DFT results

| compound | symmetry | case | experimental value | theory | remark | result |
|---|---|---|---|---|---|---|
| GeZrO₄ | P-4m2, no. 115 | - | - | DFT (PBE) | - | energy of formation -2.29 eV/atom |
| BaCaZr2O6 | Amm2 | - | - | rigid-ion Morse (force field) | without LO-TO splitting | top optical phonon 911 cm-1 |
| CoAg | P3m1, no. 156 | antiferromagnetic order between adjacent (11-20) planes | - | DFT-LDA | - | net moment 0.00 μB/atom |
| AgRu | P-6m2 | - | - | DFT (PBE) | - | calculated band gap 0.00 eV |
| CdSn5O6 | - | sheet | - | DFT (PBEsol) | - | lattice constant a 4.171 Å; lattice constant b 10.66 Å; mean distance to the nearest neighbour 2.168 Å; height between the outermost atoms 2.368 Å |
| AlTaO₄ | Pbcn, no. 60 | uniaxial strain ε = +1% along [010] | AlTaO4 (Pbcn): a = 4.473, b = 11.308, c = 4.775 Å (diffraction, on the paper's own axes); unstrained AlTaO4 (alumotantite, Pbcn): density = 7.47 g/cm³ | DFT (PBEsol) | - | lattice constant a 4.459 Å; lattice constant b 11.41 Å; lattice constant c 4.756 Å; density 7.464 g/cm³; mean distance to the nearest neighbour 1.892 Å; shortest distance from Ta to its first shell of neighbours 1.922 Å |
| SnSi₃O₈ | R3m, no. 160 | - | - | SevenNet-l3i5 (machine-learned potential) | - | energy of formation -2.33 eV/atom |
| SnSi₂O₆ | C2, no. 5 | - | - | MACE-MPA-0 (machine-learned potential) | - | energy of formation -2.47 eV/atom |
| Ba3HfZr2O9 | Cmmm | - | - | MACE-MPA-0 (machine-learned potential) | - | lowest optical phonon at the zone centre (negative if imaginary) 74.68 cm⁻¹ |
| RbAu3Se2 | P-3m1 | -0.75% uniaxial strain along [0001] | unstrained RbAu3Se2 (P-3m1): a = 6.112 Å (single crystal, single-crystal diffraction) | DFT (PBE) | - | lattice constant a 6.298 Å; lattice constant c 5.593 Å; density 7.211 g/cm³; mean distance to the nearest neighbour 2.695 Å; shortest distance from Se to its first shell of neighbours 2.473 Å; longest distance from Se to its first shell of neighbours 2.473 Å |
| RhPt₂Pd₂Au₃ | P2/m, no. 10 | -3% equibiaxial strain in (001) | - | DFT (PBE) | - | energy relative to the unstrained cell 26.93 meV/atom; mean in-plane stress, positive in tension -9.518 GPa |
| AlOCl | Pmmn | +1% uniaxial strain along [100] | - | MACE-MPA-0+D3(BJ) (machine-learned potential) | - | energy relative to the unstrained cell 0.842 meV/atom; uniaxial stress, positive in tension 1.728 GPa |
| CoSnSb₂ | R3m, no. 160 | - | - | DFT (PBEsol) | - | lowest optical phonon at the zone centre (negative if imaginary) 26.46 cm⁻¹ |
| CdZn₆O₇ | Imm2, no. 44 | +0.8% equibiaxial strain in (010) | - | DFT-LDA | - | calculated smallest direct gap 0.299 eV |
| AsS | P6₃/mmc, no. 194 | - | AsS (realgar, P21/c): density = 3.56 g/cm³ (specific gravity) | r2SCAN+D3(BJ) | - | density 4.839 g/cm³; mean distance to the nearest neighbour 2.670 Å; lattice constant a 3.457 Å; lattice constant c 7.095 Å; shortest distance from As to another atom 2.670 Å |
| HfGeO₄ | Cmmm, no. 65 | - | HfGeO4 (I41/a): volume = 10.34 Å³/atom (diffraction) | MACE-MPA-0 (machine-learned potential) | - | volume 11.2 Å³/atom |